First-principles data

Pd4Ag5 [Immm] / PBEsol / Debye characteristic temperature from elastic data 281.7 K
tetragonal Ag2Al2La [I4/mmm, no. 139] / r2SCAN / volume 21.5 Å^3/atom
hexagonal tungsten(IV) selenide [P-6m2, no. 187], (0001)-plane biaxial strain: -1.5% / TM (remark: doubtful) / hole effective mass mh* harmonically averaged over directions 0.605 m_0 [experiment: WSe2 (monolayer, P63/mmc): hole mass = 0.45 m_e (monolayer, temperature dependence of Shubnikov-de Haas oscillation amplitude)]
rhombohedral GaMn2S8V3 [R-3m, no. 166] / MACE-MPA-0 (machine-learned potential) (remark: not the ground state) / volume 18.7 Å^3/atom
monoclinic C5FeS5 [C2/c, no. 15], under an applied pressure of 6 GPa / HSE12 / electron effective mass 2.99 m_0
monoclinic Ag2F8IrPb [P2/m, no. 10] / LDA / calculated bandgap energy 0.00 eV
GeSe [P63/mmc], at 0.5 GPa / HSE06 / electronic density of states near the Fermi level (within about 0.2 eV) 0.108 states/eV per atom
rhombohedral ordered Zr0.5Ti0.5PdSi [R3m, no. 160] / LDA / volume 17.0 Å^3/atom
tetragonal As3Pd4Sr2 [I-4m2, no. 119], under an applied pressure of 2 GPa / r2SCAN+rVV10 / electronic density of states near the Fermi level (within about 0.2 eV) 0.405 states/eV per atom
triclinic C18H4F4N4S4 [P-1, no. 2], under an applied pressure of 3 GPa / rVV10 / hole effective mass mh* harmonically averaged over directions 1.387 m_0
trigonal CdMg5S6 [P3m1, no. 156] / PBEsol / volume 22.9 Å^3/atom
trigonal ordered In0.5Ga0.5Se [P3m1, no. 156] / rev-vdW-DF2 / bulk modulus 27 GPa
hexagonal CsLaS2 [P63/mmc, no. 194] / PBEsol / lowest ω_opt(Γ) (< 0 if imaginary) 36.61 cm^-1
tetragonal AlBaCa2FO4 [I4/mcm, no. 140] / PBEsol (remark: doubtful) / electron effective mass 1.56 m_0
rhombohedral boron subnitride B13N2 / r2SCAN / electronic density of states near the Fermi level (within about 0.4 eV) 0.179 states/eV per atom
Tl2LiMnH6 [P-3m1] / PBEsol / electronic density of states near the Fermi level (within about 0.2 eV) 0.309 states/eV per atom / spin polarisation near the Fermi level -99.84 % / Voigt–Reuss–Hill shear modulus 9.62 GPa / VRH-averaged elastic modulus E 25.05 GPa / elastic tensor component C11 33.23 GPa / elastic tensor component C12 9.61 GPa